[PBE] perovskite barium stannate (remark: without LO-TO splitting): ω_max(Γ) = 552 cm-1; vs experiment: highest zone-centre phonon 723 cm⁻¹ (cubic perovskite, single crystal, LO3 mode, flux-grown, far-IR spectroscopy)
[PBE+D3(BJ)] ordered In0.5Al0.5P (space group P3m1), (11-20)-plane biaxial strain: -1%: calculated min. direct gap = 1.621 eV; vs experiment: In0.5Al0.5P (zincblende random alloy, F-43m): smallest direct gap 2.6 eV (film, low-temperature optical absorption)
[EAM (force field)] CuAl2 (space group P-3m1), (11-20)-plane biaxial strain: +1.5% (remark: doubtful: it relaxed to a cell whose proportions differ from the given one's by over 8%): strain energy = 3.359 meV/atom, half-trace of the in-plane stress tensor (compression negative) = 2.313 GPa
[rigid-ion Morse (force field)] ordered Sn0.5Ge0.5O2 (space group Cmmm), uniaxial strain ε = +3% along [001] (remark: without LO-TO splitting): ω_max(Γ) = 911 cm-1
[PET-OMat-S (machine-learned potential)] ordered Zr0.25Ti0.75O2 (space group Cm), (100)-plane biaxial strain: +0.8%: cell volume per atom = 13.1 Å³ per atom
[PET-OMat-S (machine-learned potential)] Cr3P (space group I-42m), (110)-plane biaxial strain: -2%: strain energy = 12.61 meV/atom, half-trace of the in-plane stress tensor (compression negative) = -9.277 GPa
[GFN1-xTB (tight binding)] ordered Si0.5Sn0.5 (space group P63mc), (0001)-plane biaxial strain: +0.5%: strain energy = 0.485 meV/atom, half-trace of the in-plane stress tensor (compression negative) = 0.567 GPa
[HSEsol] monoclinic nickel diphosphide, (100)-plane biaxial strain: +0.8% (remark: doubtful: the k-points may have missed a band edge, or a crossing of bands): calculated min. direct gap = 1.412 eV; vs experiment: unstrained NiP2 (C2/c): optical gap 0.73 eV (300 K, direct)
[mBJ] GaAlCdS4 (space group I-4), -3% (110) biaxial strain, out-of-plane dimension fixed: reciprocal of the direction-averaged inverse hole effective mass = 0.629 m_0
[r2SCAN] VN (space group P63mc), at 9 GPa: electronic density of states at the Fermi level N(E_F) = 0.391 states/eV per atom, Fermi-surface average of v_F = 2.521 10⁵ m/s
[r2SCAN] AuNi3 (space group R-3m): near-Fermi-level density of states (DOS, window half-width ≈ 0.2 eV) = 0.938 states/eV per atom, Fermi-surface average of v_F = 3.460 10⁵ m/s, spin polarization around the Fermi energy = -69.73 %, maximum local spin moment = 0.840 Bohr magnetons
[PBEsol] AlBNAs (space group Pmm2): maximum first-shell bond length around nitrogen = 1.565 angstrom
[LDA] NbCoBa2O6 (space group P4/mmm) (remark: doubtful: it includes the strain energy of another functional's geometry): E_form = -2.73 eV per atom
[r2SCAN] ThGe2 (thorium digermanide) (space group I41/amd), (001)-plane biaxial strain: -2.25%: cell volume per atom = 22.5 Å³ per atom
[MACE-MPA-0+D3(BJ) (machine-learned potential)] ordered CdSn0.5Si0.5O3 (space group R3): lowest zone-center optical phonon frequency (negative if imaginary) = 108.3 cm-1
[PBE] Hf2Ge (space group I4/mcm), (001)-plane biaxial strain: -2%: near-Fermi-level density of states (DOS, window half-width ≈ 0.2 eV) = 0.407 states/eV per atom, half-trace of the in-plane stress tensor (compression negative) = -6.162 GPa
[revPBE] SnIn (space group P63/mmc) (remark: doubtful: it includes the strain energy of another functional's geometry): E_form = 0.16 eV per atom
[PBE] InGa2NAs2 (space group P3m1): near-Fermi-level density of states (DOS, window half-width ≈ 0.2 eV) = 0.129 states/eV per atom
[PBEsol] ordered Ga0.8In0.2P0.8As0.2 (space group R3m): cell volume per atom = 21.6 Å³ per atom
[PW91] NbTiO4 (space group I-4m2) (remark: doubtful: it includes the strain energy of another functional's geometry): E_form = -2.88 eV per atom
[mBJ] FeY2NaO6 (space group R-3), uniaxial strain ε = +1.5% along [0001]: net magnetic moment μ = 0.30 μB per atom
[HSE06@PBE] Mg3H4O5 (space group P-3m1): calculated band gap = 5.67 eV
[PBEsol] Heusler Co2MnGa (space group Fm-3m), at 8 GPa: net magnetic moment μ = 1.01 μB per atom; vs experiment: Co2MnGa (cubic Heusler, Fm-3m) at ambient pressure: saturation moment per atom 1 μB
[PET-OMAD-S (machine-learned potential)] SnO2 (tin dioxide) (space group P3121): cell volume per atom = 16.5 Å³ per atom; vs experiment: SnO2 (P42/mnm): volume 11.92 Å³/atom (diffraction)
[optB88-vdW] ordered Hf0.5Zr0.5Si0.5Ge0.5Te4, sheet, -1% uniaxial strain along the shortest lattice vector: electron affinity = 3.44 eV
[revPBE] Ba2PbMoO6 (space group P4/mmm) (remark: doubtful: it includes the strain energy of another functional's geometry): E_form = -1.88 eV per atom
[PET-OMat-S (machine-learned potential)] VTaN2 (space group P3m1) (remark: doubtful: it relaxed to a cell whose proportions differ from the given one's by over 8%): E_form = -0.83 eV per atom
[PBEsol] Nb4C3N (space group Pm-3m): calculated density = 8.054 g cm⁻³, mean NN distance = 2.215 angstrom, a-axis lattice constant = 4.430 angstrom, average of the 6 shortest interatomic distances from the Nb site = 2.215 angstrom
[HSE06@PBE] LaH2F (space group P6/mmm), +1.6% [11-20] uniaxial strain, lateral dimensions fixed: calculated band gap = 3.13 eV
[r2SCAN] TiSiO4 (titanium orthosilicate) (space group Cmmm), (001)-plane biaxial strain: +1%: reciprocal of the direction-averaged inverse hole effective mass = 1.934 m_0, strain energy = 2.599 meV/atom, half-trace of the in-plane stress tensor (compression negative) = 4.484 GPa
[PBEsol] ZrSi3O8 (space group P3): calculated band gap = 5.17 eV
[MACE-MPA-0 (machine-learned potential)] SnSi5 (space group I-4m2), uniaxial strain ε = -3.6% along [100]: strain energy = 9.471 meV/atom, uniaxial stress (+ tensile, − compressive) = -3.634 GPa